Formula, Space group, System, Theory, Remark, Result, experimental value
GaCrB2O6, R-3, -, PBEsol, -, C44 100.3 GPa; largest local spin magnetic moment μ_spin 2.804 μB; magnetocrystalline anisotropy energy E_MCA (positive favors an easy axis) -0.007 meV atom⁻¹; MAE density (easy axis if positive) -0.132 MJ/m³; μ_orb of the most magnetic element -0.031 μB; Poisson's ratio (Voigt–Reuss–Hill average) 0.268, -
Cu3Mn4LuO12, Im-3, same cell size and shape as LuV4Cu3O12, r2SCAN, -, magnetization M 0.80 μB/atom, -
NbHf2Te6, P-31m, "P-31m site ordering, fraction of unlike pairs = 33%", HSE06+D3(BJ), -, electronic DOS in a window of about ±0.4 eV centered on the Fermi energy 0.315 states/eV per atom, -
Ti2CuAl3, P63/mmc, +1.2% shear strain between [11-20] and [0001], PET-OMat-S (machine-learned potential), -, strain-induced change in total energy 0.533 meV atom⁻¹; shearing stress (τ) 0.933 GPa, -
Ni4Au, Immm, -, EAM (force field), -, wavenumber of the lowest-lying optical phonon at the Brillouin zone centre (negative if imaginary) 76.94 cm⁻¹, -
La4GeP2Se, P-1, -, PET-OMat-S (machine-learned potential), -, Voigt–Reuss–Hill shear modulus 34.48 GPa; Young's modulus (Voigt–Reuss–Hill average) 87.75 GPa; largest normal-mode wavenumber at the simulation cell's Brillouin-zone center 244.7 cm⁻¹; relative energy E_rel (reference: P2/m ordering) 11.61 meV atom⁻¹; Poisson's ratio (Voigt–Reuss–Hill average) 0.273; isotropic aggregate VP 4.450 km/s, -
ordered In0.25Al0.75P, P3m1, -, LDA, -, "calculated direct gap Eg,dir 1.597 eV", -
Mn3C, Pnma, -, r2SCAN, -, lattice parameter along the a axis 4.897 angstrom; lattice parameter b 6.622 angstrom; c 4.410 angstrom; ρ 8.213 g/cm^3; average nearest-neighbor distance 1.955 angstrom, "a = 5.08, b = 6.772, c = 4.53 Å (experimental cell quoted in Table S5, on the paper's own axes), density 7.53 g/cm³ (X-ray)"
paratellurite (tellurium(IV) oxide), -, "(001) biaxial strain, ε = +1%", SCAN+rVV10, -, "calculated direct gap Eg,dir 3.312 eV", "unstrained TeO2 (alpha-TeO2 (paratellurite), P41212): smallest direct gap 3.79 eV (powder, diffuse reflectance spectroscopy)"
Al6CuNiPt2, P3m1, -, r2SCAN+rVV10, -, heat of formation -0.74 eV per atom, -
ilmenite nickel titanium trioxide, R-3, at p = 8 GPa, PBEsol, -, volume 9.5 Å³ per atom, NiTiO3 (R-3) at ambient pressure: volume 10.08 Å³/atom (diffraction)
ZnGeIn2O5, P3m1, -, RPA@r2SCAN, -, heat of formation -1.36 eV per atom, -
Al6Ga2Mn, P-62m, uniaxially strained by +1% along [0001], r2SCAN+rVV10, -, calculated bandgap energy 0.00 eV, -
gamma-trigermanium tetranitride, -, "(110) biaxial strain, ε = -2.4%", AK13, -, CBM effective mass 0.32 m0, -
vanadium(II) sulfide (VS), Pnma, "+1.6% strain along the [100] axis, no transverse cell relaxation", PBEsol+DMFT, -, highest long-lived on-site d-electron moment in the paramagnetic (PM) phase 0.486 μB; maximum instantaneous local moment of a d shell 1.908 μB; quasiparticle mass renormalization 1.561, -
CrNi2AuN, P4/mmm, -, PET-OMat-S (machine-learned potential), not the ground state, Voigt–Reuss–Hill shear modulus 74.24 GPa; Young's modulus (Voigt–Reuss–Hill average) 194.4 GPa; C11 268.1 GPa; C12 135.7 GPa; C13 95.35 GPa; C33 340.3 GPa, -
2H-tantalum disulphide, -, "(0001) biaxial strain, ε = +1%", r2SCAN+D3(BJ), -, relative change in the (0001) interplanar spacing -0.265 %, -
AlCr3N2, P6_3/mmc, -, HSE06, -, heat of formation -0.38 eV per atom, -
Al2TiO5, Pnnm, +3% biaxial strain in the (010) plane, rigid-ion Morse (force field), -, volume 12.0 Å³ per atom, -
Ga2Mg5La, Immm, -, r2SCAN, -, lattice parameter along the a axis 4.355 angstrom; lattice parameter b 8.171 angstrom; c 10.31 angstrom; ρ 3.620 g/cm^3; average nearest-neighbor distance 2.784 angstrom, -
rock-salt RbF, Fm-3m, -1% uniaxial strain along [001], PBEsol, -, static εr 6.7, unstrained RbF (Fm-3m): static permittivity 6.48 (290 K)
KRbCd2Ir2Cl12, C2, -, LDA, doubtful, orientationally averaged effective hole mass (harmonic average) 2.901 m0, -
Ag3PSe4, Pmn2_1, "(100) biaxial strain, ε = +1.6%", r2SCAN, -, longest center-to-vertex distance in the Ag coordination polyhedron 3.182 angstrom; relative change in the (100) interplanar spacing -1.451 %, -
W7V2, P-3m1, -, BLYP, doubtful: it includes the strain energy of another functional's geometry, heat of formation -0.06 eV per atom, -